PET-OMat-S (machine-learned potential) gives SnPb3C2Ge2 in P3m1 a minimum optical phonon frequency ω_min at the Γ point (imaginary modes negative) of 32.03 cm-1.
GGA-PBE predicts that GaAlNP in P3m1 (-1% biaxial strain in the (0001) plane) has a strain energy Es of 2.430 meV atom⁻¹ and an average in-plane stress (σxx + σyy)/2 (tensile > 0) of -2.425 GPa.
GW (G0W0 from PBE) predicts that c-boron arsenide (+1% biaxial strain in the (001) plane) has a theoretical band gap of 1.6 eV. Experimentally, unstrained BAs (zincblende, F-43m) has a band gap of 1.82 eV.
GGA-PBE predicts that SRO in I4/mcm (remark: without LO-TO splitting) has a highest-frequency Γ mode without LO–TO splitting of 624 cm-1.
GGA-PBE predicts that SrNbO2S in P4/mmm has a bulk modulus of 126 GPa.
PET-OMAD-S (machine-learned potential) predicts that Au2AgSn in P-6m2 (+1% biaxial strain in the (0001) plane) has a mean atomic volume of 21 Å^3/atom.
LDA predicts that VCuI2F in P2/m has a magnetic moment per atom of 0.6 μ_B/atom.
MACE-MPA-0 (machine-learned potential) predicts that Sr2ZrTiO6 in Pmm2 has a mean atomic volume of 14 Å^3/atom.
GGA-PBEsol predicts that Hg2AsBr in P3m1 has a density of states within about 0.2 eV of the Fermi energy of 0.305 states/eV per atom and a mean Fermi speed of 6.304 10⁵ m/s.
GGA-PBE predicts that In3Ag5O4 in Pm has a mean atomic volume of 19 Å^3/atom.
GGA-PBEsol predicts that Cu5FeSe6 in P3m1 (+1.5% biaxial strain in the (0001) plane) has a unit-cell parameter a of 3.895 Å, a c lattice constant of 17.41 Å, a density of 6.150 g/cc, an avg. NN distance rNN of 2.363 Å, a distance from selenium to the closest atom in its first coordination shell of 2.337 Å and a largest Se–ligand distance in the first coordination shell of 2.434 Å.
PET-OMAD-S (machine-learned potential) gives Mg2YCP in P4mm a VRH shear modulus G of 50.61 GPa, a Young's modulus E in the Hill approximation of 125.1 GPa, an elastic modulus C11 of 188.6 GPa, an elastic modulus C12 of 33.71 GPa, an elastic modulus C13 of 57.55 GPa and an elastic modulus C33 of 81.49 GPa.
LDA predicts that GaS in R-3m (-2.4% biaxial strain in the (0001) plane) has a mean atomic volume of 20 Å^3/atom. When unstrained GaS (P63/mmc) is measured, the volume is 21.57 Å³/atom (diffraction).
MACE-MPA-0+D3(BJ) (machine-learned potential) gives Y2InN3 in C2/c a ΔHf of -1.2 eV/atom.
r²SCAN predicts that Li2GaAlGe2 in Ima2 (remark: doubtful: it includes the strain energy of another functional's geometry) has a ΔHf of -0.3 eV/atom.
MACE-MPA-0 (machine-learned potential) gives HfZr2Ta5Si4 in Cmm2 a bulk modulus of 185 GPa.
RPBE gives In2S2Se in Cc (-1.5% biaxial strain in the (001) plane) a theoretical direct band gap of 0.439 eV.
PBE+U gives Mn2BiGaO5 in P63/mmc a theoretical k-mesh bandgap (can be wider than the actual bandgap, values under 0.1 eV given as 0) of 0.88 eV.
PBE+D3(BJ) gives β-gallium selenide (+2.4% biaxial strain in the (0001) plane, other dimensions held) a strain energy Es of 8.964 meV atom⁻¹ and an average in-plane stress (σxx + σyy)/2 (tensile > 0) of 2.480 GPa.
vdW-DF predicts that Ni3AgCuIn in P-6m2 (at 2.5 GPa) has a mean atomic volume of 15 Å^3/atom.
revPBE predicts that hexagonal close-packed nickel (+1.5% biaxial strain in the (0001) plane) has a mean atomic volume of 11 Å^3/atom. Experimentally, unstrained Ni (Fm-3m) has a volume of 10.94 Å³/atom (293 K, diffraction).
GGA-PBE predicts that zirconium silicate in F-43m has a VRH shear modulus G of 20.60 GPa, a Young's modulus E in the Hill approximation of 57.94 GPa, an elastic modulus C11 of 121.3 GPa, an elastic modulus C12 of 94.32 GPa and an elastic modulus C44 of 27.36 GPa. When ZrSiO4 (zircon, I41/amd) is measured, the shear modulus is 108.92 GPa (single crystal, 298 K, Hill average from single-crystal elastic constants, ultrasonic pulse) and the Young's modulus is 195 GPa (298 K).
GGA-PBEsol predicts that AuAg2Sn in Fm-3m (on the lattice of LiAg2Sn) has an avg. NN distance rNN of 2.836 Å and a ⟨dNN⟩ (Au site, 8-fold coordination) of 2.836 Å.
GGA-PBE gives Ga5AsSb4 in Imm2 (-0.75% uniaxial strain along [100]) a unit-cell parameter a of 4.313 Å, a unit-cell edge length b of 21.66 Å, a c lattice constant of 6.119 Å, a density of 5.290 g/cc, an avg. NN distance rNN of 2.611 Å and a distance from antimony to the closest atom in its first coordination shell of 2.666 Å.